Ta9Co2S6 (P-62m), -1.5% biaxial strain in the (0001) plane by SevenNet-0 (machine-learned potential) → mean atomic volume 17.9 Å³ per atom
B2 LaMg (Pm-3m) by MACE-MPA-0 (machine-learned potential) → mean atomic volume 31.2 Å³ per atom [observed: volume = 31.05 Å³/atom (diffraction)]
ZrSiO4 (Cmmm) by DFT-PBE → incompressibility 231 GPa [observed: ZrSiO4 (zircon, I41/amd): bulk modulus = 227 GPa (single crystal, linear P-V fit, static compression XRD)]
Ba5Co17Si8 (Amm2) by DFT-PBE → largest on-site spin moment 1.290 μB
HfGeSi4N8 (Pm) by DFT-PBE (remark: doubtful) → hole effective mass mh* harmonically averaged over directions 1.471 m_0
hcp Ru (P63/mmc), -3% biaxial strain in the (10-10) plane by EAM (force field) (remark: without LO-TO splitting) → highest Γ-point phonon frequency 278 cm-1
B20 nickel monosilicide, +3% [110] uniaxial strain by DFT-r2SCAN → N(E) within ~0.2 eV of EF 0.292 states/eV per atom
SiSn (F-43m) by DFT (LDA) → incompressibility 64 GPa
hexagonal-diamond germanium by GFN1-xTB (tight binding) → lowest q = 0 optical phonon frequency ν_opt (minus sign if imaginary) 48.77 cm-1
magnesium silicide (Fm-3m) by DFT-PBEsol → incompressibility 56 GPa [observed: bulk modulus = 57 GPa]
hcp potassium by DFT-PBE → a 4.657 Å, length of lattice vector c 7.797 Å, density 0.886 g/cc, average nearest-neighbor distance 4.657 Å [observed: K (bcc, Im-3m): density = 0.86 g/cm³]
InTeI, sheet, +3% uniaxial strain along a shortest lattice vector, other dimensions held by DFT-PBE → valence band maximum below the vacuum level 6.25 eV
ZrAg2 (I4/mmm) by DFT-PBEsol → calculated band gap 0.00 eV
CsPb4As3 (P4/mmm) by DFT-r2SCAN → N(E) within ~0.2 eV of EF 0.186 states/eV per atom
In4PAs2Sb (R3m), under biaxial strain of +2% in the (0001) plane by SevenNet-l3i5 (machine-learned potential) → energy difference ΔE with respect to the unstrained lattice 6.400 meV/atom, mean in-plane stress σ∥ (positive = tensile) 1.641 GPa
Cu3Ga3Sn2 (P4mm) by PET-OMAD-S (machine-learned potential) → formation enthalpy 0.07 eV/atom
Na4BN2Cl (P4/mmm) by DFT-PBEsol → formation enthalpy -0.70 eV/atom
Na2TaNbO6 (P4/mmm) by RPBE → elastic constant C33 408.1 GPa, elastic constant C44 76.61 GPa, Voigt-Reuss-Hill Poisson ratio ν_VRH 0.256, longitudinal wave velocity of the polycrystalline aggregate 7.740 km s⁻¹, isotropic aggregate VS 4.431 km s⁻¹, Debye temperature derived from elastic moduli 626.9 K
Ba2SnGeTe4, sheet by vdW-DF-cx (remark: doubtful) → valence band maximum below the vacuum level 3.38 eV
KLaTi2O6 (P4/mmm) by DFT (LDA) → calculated band gap 1.80 eV
Mg3ZnO4 (P3m1), -1.5% biaxial strain in the (11-20) plane by DFT-PBEsol → mean atomic volume 11.7 Å³ per atom
Sr3Co2Se5Cl2 (I4/mmm) by DFT-PBE → N(E) within ~0.4 eV of EF 0.585 states/eV per atom
LiAgS2 (Pnnm), +1.5% [001] uniaxial strain by DFT-PBEsol → energy difference ΔE with respect to the unstrained lattice 0.793 meV/atom, uniaxial stress (tension positive) 0.981 GPa
WO3 (Pm-3m), +1.6% biaxial strain in the (111) plane, other dimensions held by HSE06@PBE → calculated band gap 2.11 eV [observed: unstrained WO3 (P21/c): band gap = 2.7 eV]
LiCl (P63mc), -2.4% biaxial strain in the (0001) plane by GW (G₀W₀@LDA) → calculated direct gap Eg,dir 8.976 eV [observed: unstrained LiCl (Fm-3m): band gap = 9.4 eV]
w-boron arsenide by PBE0@PBE → calculated direct gap Eg,dir 3.651 eV [observed: BAs (zinc blende, F-43m): smallest direct gap = 4.12 eV (300 K, spectroscopic ellipsometry)]
Ti2TaNbN4 (P2/m), at 8 GPa by vdW-DF-cx → N(E) within ~0.2 eV of EF 0.407 states/eV per atom
Sb2PAs (P-4m2) by DFT-PBEsol → N(E) within ~0.2 eV of EF 0.375 states/eV per atom, mean Fermi speed 8.093 10⁵ m/s
gadolinium nitride (Fm-3m) by DFT-PBEsol → N(E) within ~0.2 eV of EF 0.059 states/eV per atom, spin polarization near EF 72.40 %, largest on-site spin moment 6.810 μB [observed: GdN (Fm-3m): ordered moment = 7 μB (film, 79.4 nm, for Gd, SQUID saturation magnetisation)]
Ge3Sb2Se3Te3 (C2/m) by SevenNet-0 (machine-learned potential) → formation enthalpy -0.14 eV/atom
rocksalt sodium bromide (Fm-3m), under biaxial strain of -3.6% in the (001) plane by AM05 → lowest q = 0 optical phonon frequency ν_opt (minus sign if imaginary) 97.38 cm-1, mean electronic dielectric constant ε∞ 2.900, long-wavelength refractive index n∞ averaged over polarisation directions 1.703, signed birefringence (nε − nω) 0.003 [observed: unstrained NaBr (Fm-3m): electronic permittivity = 2.6, refractive index = 1.6412 (at 589.3 nm)]
NiRu (R-3m) by DFT-PBEsol → N(E) within ~0.2 eV of EF 1.308 states/eV per atom, mean Fermi speed 3.707 10⁵ m/s, ħω_p (directional average) 7.555 eV, basal-plane Drude plasma energy ħω_p 7.921 eV, directionally averaged resistivity–mean free path product 4.603 10⁻¹⁶ Ω m², ρ0λ within the basal plane 4.463 10⁻¹⁶ Ω m²